Formula  Symmetry  Case  Theory  Remark  Bulk modulus [GPa]  experiment
trigonal InGa3Se2S2  P3m1, no. 156  -  PET-OMat-S+D3(BJ) (machine-learned potential)  -  33  -
ZrTa3Si8  Cm  -  SevenNet-l3i5 (machine-learned potential)  -  170  -
Fe4CoPtNi2  P4mm  -  EAM (force field)  doubtful: it relaxed to a cell whose proportions differ from the given one's by over 8%  173  -
WMoSe4  P-6m2  -  LDA  -  55  -
hexagonal diamond elemental silicon  P6_3/mmc, no. 194  -  GFN1-xTB (tight binding)  -  83  Si (diamond, Fd-3m): bulk modulus 99 GPa
monoclinic Na2PbGeS4  C2/m, no. 12  -  PET-OMat-S (machine-learned potential)  -  24  -
cubic Pb4C3Ge  P-43m, no. 215  -  MACE-MPA-0 (machine-learned potential)  -  66  -
Ga4Al2P3Sb3  Pm  -  PBEsol  -  64  -
monoclinic TaTiSiGe  Pm, no. 6  -  SevenNet-0 (machine-learned potential)  -  146  -
hexagonal SiGe  P6_3/mmc, no. 194  -  optB88-vdW  -  62  -
α-mercury(II) sulfide  -  -  PET-MAD-S 1.6+D3(BJ) (machine-learned potential)  -  27  bulk modulus 19.4 GPa (cinnabar, diamond-anvil powder XRD)
orthorhombic W2S3Te  Pmc2_1, no. 26  -  PET-OMat-S+D3(BJ) (machine-learned potential)  -  57  -
gallium mononitride (GaN)  -  -  PBE  -  171  bulk modulus 210 GPa (wurtzite, 300 K, adiabatic, from the measured elastic constants)
L12 trinickel silicide  -  at the lattice parameters of Ni3Ge  PET-OMat-S (machine-learned potential)  -  159  -
rocksalt lutetium monosulfide  Fm-3m, no. 225  -  PBE  -  103  -
orthorhombic Al4NAs3  Pmm2, no. 25  -  PBEsol  -  85  -
GaB2AsSb2  P3m1  -  PBE  -  70  -
trigonal NbCrGe  P3m1, no. 156  -  PBEsol  -  161  -
AlTaCSi  R3m  -  PET-OMat-S (machine-learned potential)  -  160  -
trigonal SrMg2Bi2  P-3m1, no. 164  -  r2SCAN  -  37  -
InGa2Sb3  Imm2  -  PET-OMAD-S (machine-learned potential)  -  45  -
rutile germanium oxide  -  -  PBE  -  202  bulk modulus 257.6 GPa (rutile, ultrasonics)
cubic cobalt metal (Co)  Fm-3m, no. 225  -  PBEsol  -  241  bulk modulus 182 GPa (300 K)
orthorhombic Ta2NbWAl12  Pmmm, no. 47  -  PBEsol  -  141  -
cubic Ba2ZnSeO6  Fm-3m, no. 225  -  PBE  -  115  -
tetragonal In2BSb3  I-4m2, no. 119  -  PBEsol  -  54  -
tetragonal zirconium oxide  -  -  vdW-DF-cx  -  202  ZrO2 (phase not stated): bulk modulus 212 GPa
tetragonal LaInAs  I4_1md, no. 109  -  PET-OMat-S (machine-learned potential)  -  43  -
trigonal Ga2AlP2Sb  P3m1, no. 156  at the lattice parameters of Ga2AlAs2Sb  PBE  -  43  -
trigonal LaGdO2S  P3m1, no. 156  -  MACE-MPA-0 (machine-learned potential)  -  104  -
orthorhombic Sr2ZrTiO6  Amm2, no. 38  -  SevenNet-0+D3(BJ) (machine-learned potential)  -  131  -
gallium(III) antimonide (GaSb)  -  at the lattice parameters of GaBi  PBE  -  25  unstrained GaSb (F-43m): bulk modulus 56 GPa (polycrystal, 298 K)